{"formula": "Au-Ag compound Au2Ag3", "sg": "R-3m", "xc": "SCAN", "electronic density of states near the Fermi level (within about 0.2 eV) [states/eV per atom]": 0.265}
{"formula": "Mg2Pb5Se2Te5", "sg": "R3m", "xc": "LDA", "remark": "doubtful: it includes the strain energy of another functional's geometry", "formation energy per atom [eV/atom]": -0.6}
{"formula": "Ca-Y-Pt compound Ca3YPt4", "sg": "I4/mmm", "case": "uniaxial strain ε = +1.5% along [001]", "xc": "HSE06", "calculated VBM–CBM gap [eV]": 0.0}
{"formula": "C8H9N3O2S2", "sg": "P-1", "xc": "HSE06+D3(BJ)", "calculated VBM–CBM gap [eV]": 3.6}
{"formula": "Ta7TiAu4", "sg": "I4mm", "xc": "r2SCAN", "ρ_calc [g/cm³]": 16.53, "average nearest-neighbor distance [angstrom]": 2.820, "cell length a [angstrom]": 4.755, "c-axis lattice parameter [angstrom]": 18.68, "⟨d⟩ from the Ti site to its 14 NNs [angstrom]": 3.039}
{"formula": "LuO6SbSr2", "sg": "C2/m", "xc": "WC", "remark": "doubtful: it includes the strain energy of another functional's geometry", "formation energy per atom [eV/atom]": -2.8}
{"formula": "C3InN6Sc", "sg": "Cm", "case": "lattice parameters set to YScC3N6 values", "xc": "r2SCAN", "median photon energy of the optical transitions [eV]": 6.347}
{"formula": "Ba3SrNb2O9 (barium strontium niobium oxide)", "sg": "P-3m1", "xc": "WC", "calculated E_g (direct) [eV]": 2.992}
{"formula": "B3In2N3P2", "sg": "I-4m2", "xc": "r2SCAN", "electronic density of states near the Fermi level (within about 0.2 eV) [states/eV per atom]": 0.284}
{"formula": "Pd2B (palladium boride)", "sg": "P63/mmc", "xc": "SCAN", "electronic density of states near the Fermi level (within about 0.2 eV) [states/eV per atom]": 0.492}
{"formula": "InMn4NiSe8 (indium manganese nickel selenide)", "sg": "F-43m", "xc": "HSE12", "remark": "doubtful", "highest spin magnetic moment among all atomic sites [μB]": 4.242}
{"formula": "Pt-Cu-Al compound Pt3CuAl4", "sg": "Pmmm", "xc": "r2SCAN", "cell length a [angstrom]": 3.342, "b lattice parameter [angstrom]": 4.101, "c-axis lattice parameter [angstrom]": 8.194, "ρ_calc [g/cm³]": 11.19, "average nearest-neighbor distance [angstrom]": 2.625}
{"formula": "CoPtNi3Al3", "sg": "Amm2", "case": "+1% biaxial strain in the (010) plane", "xc": "r2SCAN", "cell length a [angstrom]": 2.812, "b lattice parameter [angstrom]": 8.172, "c-axis lattice parameter [angstrom]": 8.441, "ρ_calc [g/cm³]": 8.748, "average nearest-neighbor distance [angstrom]": 2.466, "minimum first-shell distance around Al [angstrom]": 2.428}
{"formula": "Y2Sc2BiSe3", "sg": "Cmmm", "xc": "HSE06", "volume [Å^3/atom]": 24}
{"formula": "Be2Cd2SSe3", "sg": "P3m1", "xc": "PBEsol", "ρ_calc [g/cm³]": 4.948, "average nearest-neighbor distance [angstrom]": 2.317, "cell length a [angstrom]": 3.881, "c-axis lattice parameter [angstrom]": 13.17, "⟨d⟩ from the Be site to its 4 NNs [angstrom]": 2.293}
{"formula": "A-type O3Y2", "sg": "P-3m1", "case": "uniaxial strain ε = -1.2% along [1-100]", "experiment": "unstrained O3Y2 (Ia-3): volume 14.89 Å³/atom (diffraction)", "xc": "PET-OMat-S (machine-learned potential)", "volume [Å^3/atom]": 14}